How well do first-principles methods describe LiBC4O8 (Pnma)?

Volume: calculated: r2SCAN meta-GGA 11.32 Å³/atom | experiment: 11.37 Å³/atom (295 K, diffraction)